trigonal RaPbSO6 in P312 by PET-MAD-S 1.6 (machine-learned potential) -> compression modulus 93 GPa
cubic Ti2NbPd in Fm-3m by SevenNet-0 (machine-learned potential) -> compression modulus 149 GPa
trigonal RbKZn2P2 in P-3m1 by DFT-PBEsol -> compression modulus 40 GPa
monoclinic TaNbPt2Pd8 in C2/m by MACE-MPA-0 (machine-learned potential) -> compression modulus 194 GPa
monoclinic CdZnAl3InO8 in Cm by SevenNet-l3i5 (machine-learned potential) -> compression modulus 159 GPa
orthorhombic TiNb2Mo3 in Cmmm by DFT-PBEsol -> compression modulus 216 GPa
orthorhombic TaNb2Pd6Al3 in Cmmm by DFT-PBEsol -> compression modulus 196 GPa
rhombohedral Zn2SnSiO6 in R3 by DFT-PBEsol -> compression modulus 217 GPa
trigonal Mo2ZrCN2 in P3m1 by DFT-PBEsol -> compression modulus 308 GPa
monoclinic Zn2SnSiN4 in Pm by PET-OMAD-S (machine-learned potential) -> compression modulus 142 GPa
Lu2CuAl3 in Cm by MACE-MPA-0 (machine-learned potential) -> compression modulus 82 GPa
rhombohedral MgS in R3m by DFT (r2SCAN) -> compression modulus 61 GPa; vs observed: MgS (Fm-3m): bulk modulus = 78.9 GPa (powder, high-pressure equation of state)
rhombohedral Ga3Al4N7 in R3m by PET-MAD-S 1.6+D3(BJ) (machine-learned potential) -> compression modulus 197 GPa
BaTiN2 in P4/nmm by DFT-PBEsol -> compression modulus 114 GPa
rhombohedral Pb3Sn2SeTe4 in R3m by PET-OMAD-S (machine-learned potential) -> compression modulus 42 GPa
cubic CaSn3Te4 in Pm-3m by DFT (LDA) -> compression modulus 50 GPa
rhombohedral CaS2O6 in R3 by rVV10 -> compression modulus 13 GPa
Cd2Mg2SeTe3 in Pmm2 by DFT-PBEsol -> compression modulus 41 GPa
tetragonal RbKCaH4 in I4mm by DFT-PBEsol -> compression modulus 20 GPa
orthorhombic TiVGe4 in F222 by PET-OMAD-S (machine-learned potential) -> compression modulus 127 GPa
Pd2Ni2GeSi in P4mm by DFT-PBEsol -> compression modulus 196 GPa
trigonal Ba3Ti2SnO9 in P-3m1 by PET-OMAD-S (machine-learned potential) -> compression modulus 161 GPa
Rb2Au2SeS3 in Amm2 by DFT-PBEsol -> compression modulus 25 GPa
cubic Fe4SiGe3 in Im-3m by DFT-PBEsol -> compression modulus 221 GPa